Compound	Symmetry	Case	Functional	Remark	Result	experiment
rock-salt titanium mononitride	Fm-3m	P = 3 GPa	GFN1-xTB (tight binding)	without LO-TO splitting	highest Γ-point phonon frequency 294 cm-1	-
ordered AlAs0.5Sb0.5	P-4m2	-	PBEsol	doubtful	static εr 13.0	-
Cd3Se2Te	P3m1	under biaxial strain of +2% in the (0001) plane	B3LYP	-	computed Eg 1.18 eV	-
SnSiC2	P63mc	-2.4% biaxial strain in the (0001) plane	PBE	-	volume 12.8 A^3/atom	-
ScIn3B3	R3m	under biaxial strain of +4.5% in the (0001) plane	PBEsol	-	(0001) out-of-plane strain -3.765 %	-
MgCd2S3	P6_3mc	P = 1.5 GPa	r2SCAN	-	ΔV/V -2.328 %	-
wurtzite GaN	P63mc	+1% uniaxial strain along [1-100]	PET-MAD-S 1.6 (machine-learned potential)	-	volume 11.4 A^3/atom	unstrained GaN (P63mc): volume 11.52 Å³/atom (diffraction)
Co2PtNi5	P4/mmm	-	PET-OMat-S (machine-learned potential)	-	compression modulus 185 GPa	-
zircon gadolinium orthovanadate	-	-	PET-OMat-S (machine-learned potential)	-	volume 14.2 A^3/atom	volume 13.86 Å³/atom (293 K, diffraction)
Sc5InN6	P2/m	+2.4% biaxial strain parallel to (001), zero out-of-plane strain	WC	-	average electron effective mass 0.27 m_0	-
CsCl-type ZrRu	-	-	PBEsol	-	compression modulus 202 GPa	-
Rb2Pd3Se4	Fddd	under biaxial strain of -0.75% in the (001) plane	PBEsol	-	strain energy Es 0.579 meV/atom; half-trace of the in-plane stress tensor (compression negative) -0.451 GPa	-
silicon dioxide	C222_1	-	HSE06@PBE	-	computed Eg 7.52 eV	SiO2 (hexagonal, P3121): band gap 8.9 eV (direct)
BiAlO3	R3m	-2.4% biaxial strain in the (0001) plane	revTPSS	-	volume 10.6 A^3/atom	-
beta-germanium(IV) nitride	-	-	PBE0@PBE	-	computed direct band gap 4.338 eV	-
TiSi2O6	C2	-	r2SCAN	-	computed Eg 4.80 eV	-